Compound	Symmetry	Case	Theory	Remark	Result	experiment
tetragonal lanthanum iron aluminum oxide (La2FeAlO6)	P4/mmm, no. 123	at a pressure of 4 GPa	DFT-PBE	doubtful	total magnetic moment per atom 0.2 μB per atom	-
tetragonal Ca2SbTaO6	I4/m, no. 87	-	DFT-PBE	-	E_f -2.4 eV per atom	-
orthorhombic Sn2SSe	Pmm2, no. 25	-1.5% strain applied along the [001] axis	DFT-PBE	-	computed E_gap 0.0 eV	-
orthorhombic lithium tungsten chromium oxide (Li2WCr3O8)	Cmc2_1, no. 36	-	PBE+U	-	E_f -2.3 eV per atom	-
C40 TaGe2	-	-	DFT-PBE	-	D(E) averaged from about 0.2 eV below to about 0.2 eV above EF 0.375 states/eV per atom	-
orthorhombic manganese tin oxide (Mn6SnO8)	Immm, no. 71	-	DFT (r2SCAN)	-	total magnetic moment per atom 1.2 μB per atom	-
Fe4SnGe7	Amm2	-2% biaxial strain in the (100) plane	SevenNet-l3i5 (machine-learned potential)	-	strain energy per atom 6.881 meV/atom; average in-plane stress (σxx + σyy)/2 (tensile > 0) -3.655 GPa	-
orthorhombic Ga	Cmce, no. 64	+2% strain along [010], no Poisson relaxation	DFT-PBEsol	-	D(E) averaged from about 0.2 eV below to about 0.2 eV above EF 0.214 states/eV per atom; Fermi velocity averaged over the Fermi surface 8.012 10⁵ m/s; strain energy per atom 2.968 meV/atom; σ (uniaxial, tension positive) 2.449 GPa	-
orthorhombic TaMo4 intermetallic	Fmmm, no. 69	-	DFT-PBEsol	-	D(E) averaged from about 0.2 eV below to about 0.2 eV above EF 0.542 states/eV per atom	-
MoW2S3Se3	-	sheet, uniaxial strain of +1.2% in the sheet plane, transverse to the shortest primitive vector	PET-MAD-S 1.6 (machine-learned potential)	-	strain energy per atom 1.781 meV/atom; uniaxial membrane stress (negative in compression) 1.486 N/m	-
trigonal NbTaCN	P3m1, no. 156	-	revPBE	-	V/N 14 A^3/atom	-
rhombohedral magnesium iron oxide (MgFeO3)	R-3, no. 148	+3% (0001) biaxial strain	CHGNet 0.3.0 (machine-learned potential)	-	V/N 11 A^3/atom	-
monoclinic Co2Pt3Ni intermetallic	C2/m, no. 12	-0.5% (001) biaxial strain	DFT-PBEsol	-	D(E) averaged from about 0.2 eV below to about 0.2 eV above EF 1.086 states/eV per atom; spin polarization around the Fermi energy -63.54 %; max. atomic spin moment ms 1.860 μ_B; strain energy per atom 0.787 meV/atom; average in-plane stress (σxx + σyy)/2 (tensile > 0) -1.946 GPa	-
monoclinic magnesium zinc oxide (Mg2ZnO3)	C2/m, no. 12	-3% (010) biaxial strain	rigid-ion Morse (force field)	-	V/N 9 A^3/atom	-
orthorhombic Hf3Nb intermetallic	Pmm2, no. 25	-	DFT-PBEsol	-	E_f 0.1 eV per atom	-
Rb4AgInH8	Cmmm	-	PET-OMAD-S (machine-learned potential)	-	lowest optical phonon frequency at Γ (imaginary shown as negative) -454.9 cm-1	-
hexagonal indium phosphide (InP)	P-6m2, no. 187	-	PET-MAD-S 1.6 (machine-learned potential)	-	V/N 22 A^3/atom	InP (F-43m): volume = 25.03 Å³/atom (diffraction)
rhombohedral TiTaCSi	R3m, no. 160	-	TPSS	-	D(E) averaged from about 0.2 eV below to about 0.2 eV above EF 0.610 states/eV per atom	-
L12 Au3Pd	-	-	DFT-PBEsol	-	D(E) averaged from about 0.2 eV below to about 0.2 eV above EF 0.362 states/eV per atom; Fermi velocity averaged over the Fermi surface 8.821 10⁵ m/s; Voigt–Reuss–Hill shear modulus 31.57 GPa; Young's modulus (Voigt–Reuss–Hill average) 89.49 GPa; elastic stiffness coefficient c11 204.4 GPa; elastic stiffness coefficient c12 168.5 GPa	-
trigonal B2NP	P-3m1, no. 164	-	GFN1-xTB (tight binding)	-	V/N 10 A^3/atom	-
MgZn5O6	R3	-	RPBE+D3	-	computed E_gap 1.3 eV	-
rhombohedral FePO3	R3m, no. 160	-0.5% (0001) biaxial strain	DFT-PBEsol	-	a-axis lattice constant 5.407 Å; c-axis length 7.394 Å; density 3.588 g/cm3; average nearest-neighbor distance 1.704 Å; smallest first-neighbour distance of iron 1.895 Å; longest Fe bond length in the first coordination shell 1.895 Å	-
monoclinic GaAlPAs	Cm, no. 8	-	PBE0	-	computed minimum direct band gap 3.051 eV	-
tetragonal HfZrGeSnO8	I-4, no. 82	-	RPBE	doubtful	orientationally averaged effective hole mass (harmonic average) 3.323 mₑ	-